DFT results

formula; symmetry; method; remark; result; measured
Pt; -; BEEF-vdW; -; "longitudinal sound velocity 3.72 km s⁻¹; shear-wave speed 1.53 km s⁻¹; Debye temperature 204 K"; longitudinal speed of sound = 3988 m/s (polycrystal, 293 K), transverse speed of sound = 1730 m/s (293 K), Debye temperature = 230 K (fcc)
NaB3O5; P21/c; RPBE; -; volume 12 Å3/atom; volume = 11.12 Å³/atom (diffraction)
trigonal Sr5Nb4O15; P-3c1, No. 165; HSE06+D3; -; calculated direct band gap 4.55 eV; band gap = 4.04 eV (powder, diffuse reflectance onset)
orthorhombic YNiC2; Amm2, No. 38; DFT (PBEsol); -; "cell length a 3.560 Å; lattice parameter b 4.480 Å; lattice parameter c 5.927 Å"; a = 3.572, b = 4.507, c = 6.032 Å (single crystal, 320 K, single-crystal X-ray diffraction, on the paper's own axes)
β-Ga2Se3; Cc; PBE+D3; -; volume 25 Å3/atom; volume = 24.56 Å³/atom (diffraction)
monoclinic K2CuIn3Se6; C2/c, No. 15; MS2; -; formation energy -0.8 eV/atom; -
cubic BaF2; Fm-3m, No. 225; BEEF-vdW; -; K_0 49 GPa; bulk modulus = 57 GPa (cubic, 293 K, polycrystal average from single-crystal data)
AlB2-type CrB2; -; DFT (PBEsol); -; m_spin(Cr) 0.87 μ_B; ordered moment = 0.5 μB (hexagonal C32 (AlB2-type), single crystal, for Cr, neutron scattering)
tetragonal CuN3; I41/a, No. 88; DFT (PBE); -; volume 19 Å3/atom; -
monoclinic KPb2Cl5; P21/c, No. 14; HSE06+D3; it relaxed far from the starting structure; volume 27 Å3/atom; volume = 27.44 Å³/atom (diffraction)
corundum-type V2O3; -; PBE0; -; "elastic constant C33 355 GPa; elastic constant C44 97.5 GPa; elastic constant C66 100 GPa"; C33 = 336 GPa (high-temperature metallic phase, 273 K), C44 = 80 GPa (trigonal, single crystal, 293 K, ultrasonic)
tetragonal CsAuCl3 perovskite; I4/mmm, No. 139; r2SCAN+rVV10; -; "cell length a 7.342 Å; lattice parameter c 10.799 Å"; a = 7.495, c = 10.88 Å (tetragonal distorted perovskite, powder X-ray diffraction)
Ge; -; r2SCAN+D4; -; "TO phonon frequency at Γ 300 cm⁻¹; Γ-point LO phonon wavenumber 300 cm⁻¹"; zone-centre TO phonon = 300.7 cm⁻¹ (diamond structure, 300 K, Raman line, Raman scattering), zone-centre LO phonon = 298 cm⁻¹ (diamond, 290 K)
beta-PbF2; -; r2SCAN0; -; calculated band-gap energy 6.8 eV; band gap = 5.0 eV (CaF2 type, approximate)
orthorhombic CsPbBr3; -; HSEsol; -; "orientation-averaged shear modulus G 7.16 GPa; E_iso 19.1 GPa; aggregate Poisson's ratio 0.335; elastic constant C11 31.0 GPa; elastic constant C12 12.2 GPa; elastic constant C13 18.0 GPa"; Young's modulus = 15.8 GPa
cubic YbB6; Pm-3m, No. 221; rVV10; -; volume 10 Å3/atom; -
pyrochlore La2Zr2O7; -; optB86b-vdW; -; "orientation-averaged shear modulus G 85.8 GPa; E_iso 219 GPa; aggregate Poisson's ratio 0.278; elastic constant C11 272 GPa; elastic constant C12 111 GPa; elastic constant C13 111 GPa"; shear modulus = 94.2 GPa (pyrochlore, ceramic, 298 K, fully dense value, ultrasonic pulse-echo), Young's modulus = 236.2 GPa (polycrystal, 95.5% dense, pulse-echo), Poisson's ratio = 0.28
ilmenite-type CoTiO3; -; MS2; without LO-TO splitting; top zone-centre optical mode 671 cm⁻¹; highest zone-centre phonon = 693 cm⁻¹ (ilmenite, single crystal, 300 K, polarized Raman scattering)
orthorhombic GdMnO3; -; PBE+U; -; "cell length a 5.952 Å; lattice parameter b 7.509 Å; lattice parameter c 5.398 Å"; a = 5.318, b = 5.866, c = 7.431 Å (orthorhombic distorted perovskite (Pbnm), single crystal, Pbnm setting, on the paper's own axes)
orthorhombic BaDy2CuO5; Pnma, No. 62; PBE+D3; -; "cell length a 12.149 Å; lattice parameter b 5.657 Å; lattice parameter c 7.147 Å"; a = 12.248, b = 5.66, c = 7.173 Å (diffraction, on the paper's own axes)
rhombohedral K3B6O10Cl; R3m, No. 160; BLYP; -; volume 14 Å3/atom; volume = 12.91 Å³/atom (293 K, diffraction)
cubic RbOs2O6; Fd-3m, No. 227; revPBE+D3; -; formation energy -1.1 eV/atom; -
MgO; Fm-3m; revTPSS; -; TO phonon frequency at Γ 392 cm⁻¹; zone-centre TO phonon = 400 cm⁻¹ (NaCl type, infrared reflectivity oscillator fit)
Ti2InC MAX phase; -; r2SCANh; the same as without the splitting, since it is a metal in r²SCANh; top Γ-point phonon frequency ν_max with the long-range dipole-dipole (LO-TO) correction 643 cm⁻¹; -